Crystal  Symmetry  System  Functional  Calculated energy band gap [eV]  measured
stannic sulfide (SnS2)  Fd-3m, #227  +1.8% shear strain between [001] and [110]  DFT (LDA)  0.97  SnS2 (P-3m1): band gap 2.28 eV (single crystal, p-type, halogen-free vapor transport, 5% excess sulfur)
MgTe  F-43m  +4.5% shear strain between [001] and [110]  mTASK  4.67  unstrained MgTe (F-43m): band gap 3.6 eV
HfGe2  Cmcm  -1.5% biaxial strain in the (001) plane  hybrid DFT (HSE06)  0.00  unstrained HfGe2 (Cmcm): band gap 0 eV (a metal, no gap)
CN2Ta2W  Amm2, #38  -  HISS+SOC  0.00  -